DFT results

Calculations on BaYAgCuO5 [P4mm] with PBE yield a unit cell dimension a of 3.975 Å, a c-axis length of 7.960 Å, a ρ of 6.306 g/cc, an average nearest-neighbor distance ⟨dNN⟩ of 2.161 Å, a shortest Y–neighbor distance in the first coordination shell of 2.422 Å and a maximum first-shell Y–neighbour separation r_max of 2.429 Å.

With PBEsol, we obtain for ordered W₀.₅Mo₀.₅N [P6₃/mmc] (under uniaxial strain of -1.5% in the [0001] direction) a unit cell dimension a of 2.843 Å, a c-axis length of 11.26 Å, a ρ of 12.97 g/cc, an average nearest-neighbor distance ⟨dNN⟩ of 2.152 Å, a shortest W–neighbor distance in the first coordination shell of 2.183 Å and a maximum first-shell W–neighbour separation r_max of 2.183 Å.

With PBE+U, we obtain for BaFe2N2O8 [P1] a unit cell dimension a of 4.751 Å, a cell length b of 4.752 Å and a c-axis length of 8.093 Å.

With PBE, we obtain for Ho5Cr2B6 [R-3m] a unit cell dimension a of 5.430 Å and a c-axis length of 23.20 Å.

Calculations on Mg₂ZnO₃ [P3̄m1] (+1.2% (0001) biaxial strain) with LDA yield a unit cell dimension a of 2.998 Å, a c-axis length of 7.174 Å, a ρ of 4.816 g/cc, an average nearest-neighbor distance ⟨dNN⟩ of 2.095 Å, a shortest Mg–neighbor distance in the first coordination shell of 2.087 Å and a maximum first-shell Mg–neighbour separation r_max of 2.103 Å.

With PBE, we obtain for alpha-cristobalite SiO2 [P41212] (+1.2% biaxial strain in the (001) plane) a unit cell dimension a of 5.153 Å, a c-axis length of 7.136 Å, a ρ of 2.107 g/cc, an average nearest-neighbor distance ⟨dNN⟩ of 1.625 Å, a shortest Si–neighbor distance in the first coordination shell of 1.625 Å and a maximum first-shell Si–neighbour separation r_max of 1.625 Å. Measurements on unstrained SiO2 (P41212) find a = 4.972, c = 6.922 Å (single crystal, 295 K, single-crystal X-ray diffraction). Measurements on unstrained SiO2 (cristobalite, tetragonal, P41212) find a density of 2.3 g/cm³.

With PBE, we obtain for HfMn₆Sn₆ [P6/mmm] (-1.5% (0001) biaxial strain) a unit cell dimension a of 5.313 Å, a c-axis length of 9.017 Å, a ρ of 9.194 g/cc, an average nearest-neighbor distance ⟨dNN⟩ of 2.716 Å, a shortest Mn–neighbor distance in the first coordination shell of 2.656 Å and a maximum first-shell Mn–neighbour separation r_max of 2.754 Å. In the lab, unstrained HfMn6Sn6 (P6/mmm) shows a = 5.449, c = 8.977 Å (300 K, neutron powder diffraction).

Calculations on FeB [Pnma] (-1% (010) biaxial strain) with PBEsol yield a unit cell dimension a of 5.266 Å, a cell length b of 2.975 Å, a c-axis length of 3.919 Å, a ρ of 7.210 g/cc, an average nearest-neighbor distance ⟨dNN⟩ of 1.950 Å and a shortest Fe–neighbor distance in the first coordination shell of 2.096 Å. Experiment gives FeB (Pnma) a = 5.51, b = 2.95, c = 4.06 Å (powder, room-temperature XRD, on the paper's own axes). Experiment gives unstrained FeB (Pnma) a density of 6.706 g/cm³ (X-ray).

Calculations on Ti₂Nb₅ [C2/m] with PBE yield a unit cell dimension a of 19.01 Å, a cell length b of 4.631 Å, a c-axis length of 2.856 Å, a ρ of 7.438 g/cc, an average nearest-neighbor distance ⟨dNN⟩ of 2.817 Å and a β (conventional cell) of 95.75 deg.

With PBEsol, we obtain for TiNiSi₂ [Pmn2₁] (+0.8% (001) biaxial strain) a unit cell dimension a of 3.814 Å, a cell length b of 5.477 Å, a c-axis length of 4.915 Å, a ρ of 5.264 g/cc, an average nearest-neighbor distance ⟨dNN⟩ of 2.409 Å and a shortest Ni–neighbor distance in the first coordination shell of 2.361 Å.

Calculations on CaSmCo₃As₂ [Pmma] with PBE yield a unit cell dimension a of 9.174 Å, a cell length b of 3.939 Å and a c-axis length of 6.774 Å.

With r²SCAN, we obtain for TiTa2NbN4 [P2/m] (at 6 GPa) a unit cell dimension a of 5.300 Å, a cell length b of 3.066 Å, a c-axis length of 5.346 Å, a ρ of 11.31 g/cc, an average nearest-neighbor distance ⟨dNN⟩ of 2.156 Å and a shortest Ta–neighbor distance in the first coordination shell of 2.145 Å.

With r²SCAN, we obtain for ordered Ga₀.₇₅Al₀.₂₅P₀.₈₇₅As₀.₁₂₅ [P3m1] a unit cell dimension a of 3.864 Å, a c-axis length of 25.48 Å, a ρ of 3.851 g/cc, an average nearest-neighbor distance ⟨dNN⟩ of 2.369 Å, a shortest P–neighbor distance in the first coordination shell of 2.365 Å and a maximum first-shell P–neighbour separation r_max of 2.376 Å.

Calculations on tetragonal K2SnCl6 [P4/mnc] (-3% uniaxial strain along [001]) with r²SCAN yield a unit cell dimension a of 7.055 Å, a c-axis length of 10.01 Å, a ρ of 2.729 g/cc, an average nearest-neighbor distance ⟨dNN⟩ of 2.629 Å, a shortest Sn–neighbor distance in the first coordination shell of 2.441 Å and a maximum first-shell Sn–neighbour separation r_max of 2.446 Å. Measurements on unstrained K2SnCl6 (P4/mnc) find a = 7.058, c = 9.978 Å (diffraction). Measurements on unstrained K2SnCl6 (cubic, Fm-3m) find a density of 2.71 g/cm³.

With PBEsol, we obtain for Pb₃Sn₂TiO₉ [Pm] a unit cell dimension a of 4.118 Å, a cell length b of 4.029 Å, a c-axis length of 12.09 Å, a ρ of 8.702 g/cc, an average nearest-neighbor distance ⟨dNN⟩ of 2.060 Å and a β (conventional cell) of 90.64 deg.

With PBE, we obtain for Mg₆ZnS₇ [R3̄m] (-0.75% (0001) biaxial strain) a unit cell dimension a of 3.660 Å, a c-axis length of 63.41 Å, a ρ of 2.951 g/cc, an average nearest-neighbor distance ⟨dNN⟩ of 2.593 Å, a shortest S–neighbor distance in the first coordination shell of 2.561 Å and a maximum first-shell S–neighbour separation r_max of 2.610 Å.

Calculations on rock-salt PbTe [Fm-3m] with PBE yield a unit cell dimension a of 6.563 Å, a ρ of 7.868 g/cc, an average nearest-neighbor distance ⟨dNN⟩ of 3.281 Å, a shortest Te–neighbor distance in the first coordination shell of 3.281 Å and a maximum first-shell Te–neighbour separation r_max of 3.281 Å. In experiments on it, a = 6.462 Å (rocksalt, 300 K) and the density is 8.16 g/cm³ (altaite, 293 K).

Calculations on TaWMo2Ge4Si4 [Imm2] with PBE yield a unit cell dimension a of 4.666 Å, a cell length b of 9.330 Å, a c-axis length of 8.151 Å, a ρ of 8.982 g/cc, an average nearest-neighbor distance ⟨dNN⟩ of 2.667 Å and a shortest Ge–neighbor distance in the first coordination shell of 2.662 Å.

With PBE, we obtain for MnCo [R3̄m] a unit cell dimension a of 2.452 Å, a c-axis length of 12.12 Å, a ρ of 8.989 g/cc, an average nearest-neighbor distance ⟨dNN⟩ of 2.452 Å, a shortest Co–neighbor distance in the first coordination shell of 2.452 Å and a maximum first-shell Co–neighbour separation r_max of 2.466 Å.

With r²SCAN, we obtain for VN [P6₃/mmc] (-2% (0001) biaxial strain) a unit cell dimension a of 2.694 Å, a c-axis length of 5.318 Å, a ρ of 6.454 g/cc, an average nearest-neighbor distance ⟨dNN⟩ of 2.046 Å, a shortest V–neighbor distance in the first coordination shell of 2.046 Å and a maximum first-shell V–neighbour separation r_max of 2.046 Å. When unstrained VN (B1 rock-salt, Fm-3m) is measured, the density is 6.102 g/cm³ (calculated from X-ray lattice constant).

Calculations on AgCu₃Ni₂Sn₂ [Amm2] (+3% (010) biaxial strain) with PBE yield a unit cell dimension a of 4.522 Å, a cell length b of 5.524 Å, a c-axis length of 9.750 Å, a ρ of 8.908 g/cc, an average nearest-neighbor distance ⟨dNN⟩ of 2.669 Å and a shortest Sn–neighbor distance in the first coordination shell of 2.699 Å.

With PBE, we obtain for GaAlO₃ [Cm] (under 20 GPa) a unit cell dimension a of 10.60 Å, a cell length b of 2.878 Å, a c-axis length of 6.074 Å, a ρ of 5.376 g/cc, an average nearest-neighbor distance ⟨dNN⟩ of 1.820 Å and a shortest Ga–neighbor distance in the first coordination shell of 1.816 Å.

With PBEsol, we obtain for MoP [P6₃/mmc] (under uniaxial strain of -3% in the [11̄00] direction) a unit cell dimension a of 3.138 Å, a c-axis length of 12.84 Å, a ρ of 7.557 g/cc, an average nearest-neighbor distance ⟨dNN⟩ of 2.420 Å, a shortest P–neighbor distance in the first coordination shell of 2.416 Å and a maximum first-shell P–neighbour separation r_max of 2.445 Å. In the lab, unstrained MoP (P-6m2) shows a density of 7.34 g/cm³.

With PBE, we obtain for PtNiSi₂ [Pmn2₁] (under uniaxial strain of -1.5% in the [010] direction) a unit cell dimension a of 3.536 Å, a cell length b of 5.329 Å, a c-axis length of 5.866 Å, a ρ of 9.313 g/cc, an average nearest-neighbor distance ⟨dNN⟩ of 2.366 Å and a shortest Ni–neighbor distance in the first coordination shell of 2.376 Å.